B4AsPSb2 (P-42m) | DFT-PBEsol | V/N 15.1 Å³ per atom
ordered Ni2Ge0.5Si0.5 (Pmn2_1) | DFT-PBEsol | V/N 11.0 Å³ per atom
PdPtTe2 (R3m) | PET-MAD-S 1.6 (machine-learned potential) | V/N 23.6 Å³ per atom
tetragonal BiOI (P4/nmm) | PBE+D3(BJ) | V/N 24.3 Å³ per atom; vs expt.: volume = 24.34 Å³/atom (295 K, diffraction)
NbNO (C2/m) | DFT-PBEsol | V/N 13.4 Å³ per atom; vs expt.: NbNO (P21/c): volume = 10.65 Å³/atom (diffraction)
NaLiNb2Br12 (Pc) | PBE+D3(BJ) | V/N 28.7 Å³ per atom
thortveitite-type In2Si2O7 | PET-OMat-S (machine-learned potential) | V/N 12.4 Å³ per atom; vs expt.: volume = 11.89 Å³/atom (300 K, diffraction)
ordered Cd0.5Hg0.5S (R3m) | DFT-PBEsol | V/N 25.1 Å³ per atom
Sn3Si5Ge4 (P31m) | PET-OMat-S (machine-learned potential) | V/N 25.3 Å³ per atom
Ni3Fe (I4/mmm) | DFT-PBE | V/N 11.1 Å³ per atom; vs expt.: Ni3Fe (Pm-3m): volume = 11.14 Å³/atom (diffraction)
Hf3ScN4 (Pm-3m) | DFT-r2SCAN | V/N 11.5 Å³ per atom
AlB2-type NbB2 (P6/mmm) | DFT-r2SCAN | V/N 9.2 Å³ per atom
NaNO2 (Imm2) | MACE-MPA-0 (machine-learned potential) | V/N 14.0 Å³ per atom; vs expt.: volume = 13.83 Å³/atom (diffraction)
3R-TaS2 | PBE+D3(BJ) | V/N 18.7 Å³ per atom; vs expt.: TaS2 (Fmm2): volume = 35.06 Å³/atom (diffraction)
Ga7As4Sb3 (R3) | DFT-PBEsol | V/N 25.8 Å³ per atom
C54 TiSi2 | r²SCAN+D3(BJ) | V/N 13.7 Å³ per atom; vs expt.: volume = 14.14 Å³/atom (diffraction)
ordered Si0.5Sn0.5 (Cm) | PET-OMat-S (machine-learned potential) | V/N 27.8 Å³ per atom
MnAs2O6 (P-31m) | MACE-MPA-0 (machine-learned potential) | V/N 11.1 Å³ per atom
Al3InGa4O12 (P-3m1) | MACE-MPA-0 (machine-learned potential) | V/N 10.6 Å³ per atom
BaSrTi2O6 (P4mm) | DFT-PBE | V/N 12.8 Å³ per atom
PtNiAl3 (P3m1) | DFT-r2SCAN | V/N 14.8 Å³ per atom
GeSi2N4 (P2_1/m) | DFT-PBE | V/N 11.3 Å³ per atom
wurtzite CdO | DFT-PBEsol | V/N 16.3 Å³ per atom; vs expt.: CdO (Fm-3m): volume = 12.94 Å³/atom (diffraction)
Cd2PCl (R3m) | revPBE+D3 | V/N 28.0 Å³ per atom
CuAuIn2 (Cmmm) | DFT-PBE | V/N 21.6 Å³ per atom
Sr2ZrTiO6 (P4mm) | MACE-MPA-0 (machine-learned potential) | V/N 13.8 Å³ per atom
Ta2TiVO8 (Cm) | DFT (LDA) | V/N 12.3 Å³ per atom
scheelite-type PbWO4 (I41/a) | PET-OMAD-S (machine-learned potential) | V/N 14.8 Å³ per atom; vs expt.: volume = 14.87 Å³/atom (1 K, diffraction)
Cs3ScV2O8 (P-3m1) | DFT-PBE | V/N 18.7 Å³ per atom
Al3InP2Sb2 (Cm) | PET-OMat-S+D3(BJ) (machine-learned potential) | V/N 25.6 Å³ per atom
MgHgSi2O6 (R3) | WC | V/N 9.9 Å³ per atom
dhcp Pd (P6_3/mmc) | EAM (force field) | V/N 14.7 Å³ per atom; vs expt.: Pd (Fm-3m): volume = 14.75 Å³/atom (diffraction)